Ge2WO5 (#4) was studied in DFT (r2SCAN), where its volume equals 11.8 Å³/atom.
Within DFT (r2SCAN), ordered In0.25Ga0.75N (#8) is found to have a volume of 12.3 Å³/atom.
Within r2SCAN+U, cobalt palladium zirconium oxide (CoPd2ZrO6) (#1) is found to have a volume of 11.3 Å³/atom.
Within r2SCAN+U, cobalt fluoride (CoF3) (#15) is found to have a volume of 12.0 Å³/atom. In experiments on CoF3 (R-3c), the volume is 12.09 Å³/atom (diffraction).
Within DFT (r2SCAN), Fe2CuGe (P4/mmm) is found to have a volume of 12.3 Å³/atom.
Mg4Co8Si16O39ClF9 (P1) was studied in r2SCAN+U+rVV10, where its volume equals 13.7 Å³/atom.
Within r2SCAN+U, CaMn6SiO12 (I41/acd) is found to have a volume of 10.7 Å³/atom. Experiment gives CaMn6SiO12 (I41/acd) a volume of 10.52 Å³/atom (diffraction).
LuOsPd (P63/mmc) was studied in DFT (r2SCAN), where its volume equals 17.2 Å³/atom.
Within DFT (r2SCAN), Fe24BP11 (#189) is found to have a volume of 10.8 Å³/atom.
Within DFT (r2SCAN), the Fe-Sn compound Fe5Sn7 (#107) is found to have a volume of 19.5 Å³/atom.
Within DFT (r2SCAN), Sc3MgSi (P4/nmm) is found to have a volume of 22.6 Å³/atom.
Within DFT (r2SCAN), C15 Au2Bi is found to have a volume of 21.5 Å³/atom. In experiments on it, the volume is 20.87 Å³/atom (diffraction).